Crystal & Space group & Case & measured & Theory & Result \\
\hline
N$_2$TaW & P3m1 & +0.8% biaxial strain in the (0001) plane & - & DFT (PBE) & lattice parameter along the a axis 3.077 Å; lattice parameter c 12.38 Å; mass density 12.85 g/cm^3; mean nearest-neighbour (NN) spacing 1.978 Å; minimum first-shell distance around W 1.963 Å; d$_{max}$ from W to its first coordination shell 2.106 Å \\
epsilon-FeSi-type NiSi & - & - & NiSi (Pnma): volume = 12.15 Å³/atom (diffraction) & DFT (PBE) & average volume per atom 11.6 Å³/atom \\